We ran r2SCAN on RbY2AgS4 (P-6m2) (remark: without LO-TO splitting) and found that its highest zone-center phonon is 320 cm-1.
When Cd4SSe3 (Pm) (+1.6% biaxial strain in the (001) plane, other dimensions held) is calculated with HSE06, the lowest optical phonon at the zone centre (negative if imaginary) is 40.42 cm⁻¹.
We ran MS1 on YHgO6I (P312) and found that its volume is 14.0 Å³/atom.
When Bi2S2Se (R3m) is calculated with v2-sregTM, the calculated smallest direct gap is 0.733 eV.
Experiment gives Zn2GeO4 (R-3) a highest zone-centre phonon of 802 cm⁻¹ (micro-Raman). When zinc orthogermanate (I-42d) is calculated with PBEsol (remark: without LO-TO splitting), the highest zone-center phonon is 745 cm-1.
We ran PET-MAD-S 1.6+D3(BJ) (machine-learned potential) on Rb4SSe (P4/mmm) (+1% biaxial strain in the (001) plane, other dimensions held) and found that its lowest optical phonon at the zone centre (negative if imaginary) is 51.60 cm⁻¹.
When Sr3CaSe8 (P2) is calculated with PET-MAD-S 1.6+D3(BJ) (machine-learned potential), the volume is 27.9 Å³/atom.
We ran r2SCAN on rutile niobium(IV) oxide (with the lattice vectors of MoO2) and found that its lowest optical phonon at the zone centre (negative if imaginary) is 26.10 cm⁻¹.
When TiNbAu (P4/nmm) (+2.4% uniaxial strain along [100], other dimensions held) is calculated with PBEsol, the lowest optical phonon at the zone centre (negative if imaginary) is 80.06 cm⁻¹.
When Cd3ZnS2Se2 (R3m) is calculated with MS-PBEl, the calculated band gap is 1.12 eV.
We ran PBEsol on SrIn4Bi2 (C2/m) and found that its bulk modulus is 41 GPa.
We ran LDA on TaWRu4Pt2 (C2/m) and found that its volume is 14.1 Å³/atom.
When BeHg3SeTe3 (R3m) is calculated with PET-OMat-S (machine-learned potential), the lowest optical phonon at the zone centre (negative if imaginary) is 16.62 cm⁻¹.
When InAl4P3As2 (Imm2) is calculated with PBEsol, the bulk modulus is 77 GPa.
When In4N3Sb (Pm) is calculated with MS2, the density of states within about 0.2 eV of the Fermi level is 0.147 states/eV per atom.
We ran PET-OMat-S (machine-learned potential) on RbTlCuAuI4 (C2) and found that its lowest optical phonon at the zone centre (negative if imaginary) is 16.88 cm⁻¹.
Measurements on unstrained CN (Pbca) find a highest zone-centre phonon of 2340 cm⁻¹ (20 K, Raman spectroscopy). When CN (Pnnm) (under biaxial strain of -1.5% in the (010) plane) is calculated with HISS (remark: without LO-TO splitting), the highest zone-center phonon is 1513 cm-1.
When Ti2HgCl4 (C2/m) (P = 2 GPa) is calculated with rVV10, the lowest optical phonon at the zone centre (negative if imaginary) is 18.83 cm⁻¹.
We ran LDA on Ir2CuPtAl4 (C222) and found that its volume is 13.4 Å³/atom.
We ran AM05 on In2HgTe2 (P21/m) (remark: doubtful: it includes the strain energy of another functional's geometry) and found that its formation energy is -0.18 eV/atom.
We ran MS1 on Sc2CSb (P63/mmc) and found that its density of states within about 0.2 eV of the Fermi level is 0.284 states/eV per atom.
When Cd3Au3Ag2 (C2/m) is calculated with PBEsol+D3(BJ), the density of states within about 0.4 eV of the Fermi level is 0.282 states/eV per atom.
When SrAg2GaS4 (I-42m) is calculated with r2SCAN, the volume is 21.8 Å³/atom.
Measurements on BeTe (zinc blende, F-43m) find a smallest direct gap of 4.1 eV (300 K, optical reflection). We ran GW (G₀W₀@PBE) on beryllium telluride (P-3m1) and found that its calculated smallest direct gap is 3.648 eV.